DFT results

[PBEsol0] Al2As2Cs2S (C2/m, No. 12): calculated Eg = 2.96 eV
[B1WC] Cu2GaInS2Se2 (Fmm2, No. 42), -1.5% uniaxial strain along [010]: calculated minimum direct band gap = 1.050 eV; vs measured: Cu2GaInS2Se2 (alloy, I-42d): band gap = 1.56 eV (nanostructure, 295 K, optical absorption)
[PBEsol] Ca2BiSbO6 (C2/m) (remark: without LO-TO splitting): ω_max(Γ) = 657 cm^-1
[PBEsol] AlCaNi3Zn (P2/m, No. 10): N(E) within ~0.2 eV of EF = 0.564 states/eV per atom, Voigt–Reuss–Hill shear modulus = 59.05 GPa, polycrystalline Young's modulus (Hill) = 151.1 GPa, direction-averaged Drude plasma frequency = 4.577 eV, bulk resistivity × MFP, directional mean = 11.61 10⁻¹⁶ Ω m², Poisson's ratio νH in the Hill approximation = 0.280
[PET-OMat-S (machine-learned potential)] AgSbSe (Pmn21, No. 31) (remark: without LO-TO splitting): ω_max(Γ) = 192 cm^-1
[r²SCAN+rVV10] ScNbRh4 (F-43m): heat of formation = -0.42 eV/atom
[PBEsol] Hg2O3Zn (Cc, No. 9) (remark: doubtful): nearest-neighbor distance averaged over all atoms = 2.014 Å, a = 5.792 Å, unit-cell parameter c = 5.769 Å, conventional unit-cell parameter β = 105.0 °
[B1WC] Ca3Sb2S4Te2 (R-3m): calculated minimum direct band gap = 1.679 eV